We ran r2SCAN+rVV10 on BaSe3V (P2_1/m, monoclinic) and found that its b-axis hole effective mass is 3.7 mₑ, its hole effective mass along [101] is 17 mₑ and its hole effective mass along [10−1] is 32 mₑ.
When As2NiPd2 (Ibam, orthorhombic) is calculated with r2SCAN meta-GGA, the ε′(633 nm) is -4.3 and the optical dielectric constant (imaginary part, 633 nm) is 24.
When Mn2O5P (Pnnm, orthorhombic) is calculated with r2SCAN+U, the V/N is 13.1 Å3/atom.
We ran r2SCAN meta-GGA on Cu2O7PV (Cm, monoclinic) and found that its ratio of bulk to shear moduli (K/G) is 1.96, its longitudinal wave velocity is 5.33 km s⁻¹, its transverse sound velocity is 2.94 km s⁻¹, its average sound speed v_avg is 3.27 km s⁻¹, its Debye temperature is 426 K and its minimum lattice thermal conductivity is 1.2 W/m-K.
When LaNiC (P42/mmc) is calculated with r2SCAN meta-GGA, the DOS-weighted average of E − E_F over occupied C 2p states is -3.13 eV.
When As2MnTi6 (P-62m, hexagonal) is calculated with r2SCAN meta-GGA, the As NQCC (absolute value) is 10.7 MHz and the highest NQR transition frequency for As is 5.34 MHz.
We ran r2SCAN+rVV10 on AsBaSc (P4/nmm, tetragonal) and found that its shortest Sc–As bond length is 2.79 angstrom and its shortest Ba–As bond length is 3.41 angstrom.
We ran r2SCAN+rVV10 on AgFr5O2Te (P4/mmm, tetragonal) and found that its number of electrons in occupied 5p states per Te atom is 5.3 and its mean energy of the filled tellurium 5p states measured from the valence band edge is -1.14 eV.
When Mg3SnCl8 (R-3m) is calculated with r2SCAN+rVV10, the formation energy is -1.92 eV per atom.
We ran r2SCAN meta-GGA on Ag2BaIn2La2 (R-3m, rhombohedral) and found that its reflectance (λ = 450 nm) is 51 %, its reflectance (λ = 550 nm) is 54 %, its reflectance (λ = 633 nm) is 55 % and its reflectance (λ = 650 nm) is 56 %.
When Au9Ga13Sr4 (P-6m2, hexagonal) is calculated with r2SCAN meta-GGA, the ω_p is 3.77 eV, the v_F,rms is 5.46 ×10⁵ m/s, the interconnect figure of merit ρλ is 20.1 ×10⁻¹⁶ Ω m², the smallest intraband plasma frequency is 2.88 eV, the ħω_p (max) is 5.10 eV and the resistivity–mean free path product along the best axis is 11.3 ×10⁻¹⁶ Ω m².
When Fe2Ge2Nd (I4/mmm, tetragonal) is calculated with r2SCAN meta-GGA, the number of electrons in occupied 4p states per Ge atom is 3.1 and the DOS-weighted average of E − E_F over occupied Ge 4p states is -3.10 eV.
When AuZn7 (Fm-3m, cubic) is calculated with r2SCAN meta-GGA, the Au 5d partial density of states at the Fermi level per eV per Au atom is 0.10 and the Zn 3d partial density of states at the Fermi level per eV per Zn atom is 0.010.
When Mn2MoTa3 (P4/mmm, tetragonal) is calculated with r2SCAN meta-GGA, the N(E_F) is 0.58 per eV per atom.
We ran r2SCAN+rVV10 on C9H8MnO6 (P2_1, monoclinic) and found that its V/N is 9.4 Å3/atom. Measurements on it find a volume of 10.21 Å³/atom (293 K, diffraction).
When LaAg2Zn3 (P6/mmm) is calculated with r2SCAN meta-GGA, the mean La Bader volume is 23.1 Å3, the mean Ag Bader volume is 19.9 Å3 and the mean Zn Bader volume is 17.4 Å3.
We ran r2SCAN meta-GGA on BiIn2O6Zn (R3, rhombohedral) and found that its magnetic moment per atom is 0.00 Bohr magnetons per atom.
When Y4ZnBi (F-43m) is calculated with r2SCAN meta-GGA, the Y-projected spin moment magnitude from a calculation with spin-orbit coupling is 0.16 μ_B and the net spin moment with SOC is 1.47 μB per formula unit.
We ran r2SCAN+rVV10 shifted to the HSE06 gap on Ba2TiS4 (Pnma) and found that its refractive index along the a axis at 589 nm is 2.54, its RI at 589 nm (along b) is 2.55 and its index of refraction for c-polarized light (589 nm) is 2.48.
We ran r2SCAN meta-GGA on AgAlF6K (C2, monoclinic) and found that its number of electrons in occupied 3p states per K atom is 6.0, its mean energy of the filled potassium 3p states measured from the valence band edge is -10.40 eV, its number of electrons in occupied 4d states per Ag atom is 9.3, its mean energy of the filled silver 4d states measured from the valence band edge is -2.40 eV, its number of electrons in occupied 3p states per Al atom is 0.5 and its mean energy of the filled aluminum 3p states measured from the valence band edge is -4.26 eV.
We ran r2SCAN meta-GGA on BaC8 (Fddd, orthorhombic) and found that its second-order elastic constant C11 is 664 GPa, its second-order elastic constant C12 is 86.6 GPa, its second-order elastic constant C13 is 6.4 GPa, its second-order elastic constant C22 is 667 GPa, its second-order elastic constant C23 is 9.8 GPa and its second-order elastic constant C33 is 130 GPa.
We ran r2SCAN meta-GGA on Al12Pt6Sr (R-3m, rhombohedral) and found that its elastic shear modulus is 67.8 GPa, its Young's modulus (Y) is 172 GPa, its Poisson's ratio is 0.27, its mass density is 8.05 g/cm³, its bulk modulus under hydrostatic loading is 123 GPa and its universal anisotropy factor A_U is 0.40.
When CaO8P2Pd (P-3, trigonal) is calculated with r2SCAN shifted to the HSE06 gap, the RI (long-wavelength limit) is 2.14, the electronic dielectric constant is 4.60, the refractive index n (λ = 589 nm) is 2.31, the optical anisotropy Δn in the long-wavelength limit is 0.149, the optical birefringence at 589 nm is 0.185 and the Abbe number is 7.9.
When SrCuZn3 (Cmcm) is calculated with r2SCAN meta-GGA, the elastic shear modulus is 18.7 GPa, the Young's modulus (Y) is 50.9 GPa, the Poisson's ratio is 0.36, the mass density is 5.94 g/cm³, the bulk modulus under hydrostatic loading is 59.1 GPa and the universal anisotropy factor A_U is 1.8.